DFT results

## Eu3W2N7 [I4/mmm, No. 139]
PBE results
G-modulus: 82 GPa
elastic modulus (E): 214 GPa

## TlCuAuO4 [C2/c, No. 15]
r2SCAN results
maximum on-site magnetic moment: 0.60 Bohr magnetons
magnetization: 0.00 T
ferromagnetic stabilization energy relative to the lowest competing magnetic order: -8 meV per magnetic atom

## VFe3Ni4 [Cmmm, No. 65]
r²SCAN+rVV10 results
enthalpy of formation: -0.11 eV per atom

## KNi2AlO6 [Cm, No. 8]
r²SCAN+rVV10 results
ρ: 3.64 g/cm^3
energy relative to the most stable decomposition products: 8 meV per atom
cohesive energy Ec: 4.94 eV per atom

## Ca2CuO2Br2 [I4/mmm, No. 139]
r²SCAN+rVV10 results
ρ: 4.38 g/cm^3
energy relative to the most stable decomposition products: -17 meV per atom
cohesive energy Ec: 4.66 eV per atom

## Zr2Ir2BiSb [P3m1]
r²SCAN+D4 results
magnetization M: 0.00 μB per atom

## NaBa2Ta3O10 [I-4m2, No. 119]
r2SCAN results
enthalpy of formation: -3.14 eV per atom

## HfCo3B2 [R-3m, No. 166]
PBE results
ρ: 10.28 g/cm^3
energy relative to the most stable decomposition products: -75 meV per atom
cohesive energy Ec: 6.26 eV per atom
density of states at the Fermi level: 0.37 per eV per atom

## FeNbO4 [I4_1md, No. 109]
r2SCAN results
maximum altermagnetic splitting ΔE_max: 0.82 eV
average AM spin splitting: 0.154 eV
energy gain of the most stable altermagnetic configuration over the lowest non-altermagnetic one: 39.4 meV per magnetic atom

## NiF3 [R-3]
r²SCAN+rVV10 results
enthalpy of formation: -1.99 eV per atom

## TbPtAs [P63mc]
r2SCAN results
G-modulus: 46 GPa
elastic modulus (E): 123 GPa

## Li8Sb2O9 [P-1, No. 2]
a learned potential, on a structure that the potential relaxed and DFT didn't results
volume after relaxation with a machine-learning interatomic potential instead of DFT: 9.60 Å³/atom
MLIP formation energy (MLIP-relaxed structure, no DFT relaxation): -2.041 eV per atom
energy relative to competing phases from a machine-learning potential, on a geometry optimized with the potential but not with DFT: 93 meV per atom

## Sr2La2O5 [Cmcm, No. 63]
the learned potential PET-MAD, at its own relaxed structure and not DFT's results
MLIP-relaxed volume: 17.17 Å³/atom
MLFF-predicted E_form after MLFF relaxation: -3.340 eV per atom
MLIP energy above competing phases (MLIP-relaxed structures): 41 meV per atom

## Cs3CoO3(O3) [Ima2, No. 46]
r²SCAN+U results
magnetization M: 0.00 μB per atom

## cristobalite-type BPO4 [I-4], gap: HSE06, wavelength: 589, thickness: 500
r²SCAN with independent particles and HSE06's gap results
difference in optical absorption threshold between polarizations: 0.03 eV
abs. coeff. (589 nm): 0.00 per μm
high-frequency dielectric constant ε∞ in the independent-particle approximation: 2.48
V-number: 103.4
measured: electronic permittivity = 2.7 (tetragonal I-4, single crystal, in the basal plane, 300 K, FTIR reflectivity)

## Au7P10I [P-31m]
r2SCAN results
ρ: 8.03 g/cm^3
energy relative to the most stable decomposition products: -33 meV per atom
cohesive energy Ec: 3.47 eV per atom